DFT results

[DFT-r2SCAN] TiCrRu5Ir (space group Amm2): longest Cr–X distance (X = first-shell neighbor) = 2.771 Å
[DFT-HSE06] calcium indium telluride (CaIn₂Te₄) (space group I4/m): computed electronic band gap = 1.84 eV
[HISS] GeSb4Se7 (space group P-3m1), +1.5% shear strain between [1-100] and [0001]: computed electronic band gap = 0.49 eV
[DFT-HSE06] scandium nitride (Sc₂N) (space group P6₃mc), under biaxial strain of +1.2% in the (112̄0) plane: frequency of the lowest Γ-point optical mode (negative values denote imaginary frequencies) = 59.41 cm^-1
[PET-OMat-S+D3(BJ) (machine-learned potential)] zinc lead phosphide (ZnPbP₂) (space group I4̄2d): frequency of the lowest Γ-point optical mode (negative values denote imaginary frequencies) = 56.15 cm^-1
[DFT-PBEsol] intermetallic Cu₂NiSn (space group P4/mmm): volume = 13.3 A^3/atom [observed: Cu2NiSn (Fm-3m): volume 13.26 Å³/atom (diffraction)]
[PET-OMat-S (machine-learned potential)] epsilon-Ti₂N, -1.5% [110] uniaxial strain (remark: without LO-TO splitting): top zone-centre optical mode = 646 cm^-1
[DFT-PBEsol] chalcopyrite CuGaTe₂ (space group I4̄2d), +3% [100] uniaxial strain: frequency of the lowest Γ-point optical mode (negative values denote imaginary frequencies) = 55.79 cm^-1
[DFT-PBEsol] Ge₂PN₃ (space group P2₁) (remark: doubtful: the cell and its end members may not have kept one structure): mixing energy relative to GeN₂ and GeP₂ in the Pa3̄ structure = 203.0 meV per atom
[r2SCAN+D3(BJ)] TiPt₃S₃Se₅ (space group Pm): frequency of the lowest Γ-point optical mode (negative values denote imaginary frequencies) = 25.54 cm^-1
[PET-OMat-S (machine-learned potential)] Pb₄SSe₂Te (space group P4/mmm): bulk modulus K = 42 GPa
[PET-MAD-S 1.6 (machine-learned potential)] intermetallic PtPdAgIn (space group Cmm2): Γ-point frequency of the computational cell's topmost phonon branch = 181.4 cm^-1